DFT results

CdPbSSe [R3m] by PET-OMAD-S (machine-learned potential) -> volume 24 Å³ per atom
elpasolite Rb2KCrF6, (110) face, 12.7 Å film by PBE -> electron affinity 2.1 eV
CrSeTe [P3m1], two-dimensional (2D) nanosheet, 2 layers by rev-vdW-DF2 -> mean distance to the nearest neighbour 2.542 Å, height between the outermost atoms 9.330 Å, mean spacing of the layers 6.202 Å
B$_2$NP [R3m] by LDA (remark: doubtful: it includes the strain energy of another functional's geometry) -> formation energy -0.4 eV per atom
Ni3Fe, (111) film, about 8 Å thick, with Pd for the outermost Ni by PBE (remark: doubtful) -> density of states within about 0.2 eV of the Fermi level 0.787 states/eV per atom, spin polarisation near the Fermi level -49.15 %
CoLaSi [P4/nmm], (100) slab, 4.0 Å film by r2SCAN -> electron affinity 2.6 eV
Al$_2$GaInO$_6$ [Cm], neutral oxygen vacancy defect (next to 2 Al and 1 Ga), 30-atom cell by r2SCAN -> computed widest gap near the Fermi level 2.433 eV, computed gap between filled and empty levels 2.433 eV
Sc3In2N5 [Immm], (010) surface, 6.9 Å film by PBE -> surface energy 0.9 J/m²
herzenbergite (SSn) by rVV10 -> formation energy -0.6 eV per atom; vs experiment: formation enthalpy -100 kJ/mol
GaSe [C2/m] by rev-vdW-DF2 -> hole mass (harmonic mean over directions) 0.286 m_e; vs experiment: GaSe (phase not stated): hole mass 0.5 m_e (density-of-states, approximate value, p-type, Hall constant)
ordered Ge$_{0.5}$Si$_{0.5}$O$_2$ [Cmmm], (010) slab, 15.3 Å film by LDA (remark: doubtful: it includes the strain energy of another functional's geometry) -> surface energy 1.4 J/m²
SnGe2SiO8 [Cmm2], neutral Ge vacancy (site 1 of 2), 24-atom cell by PBEsol -> mean outward shift of the defect site's first shell of neighbours 0.085 Å, largest shift of a host atom 0.161 Å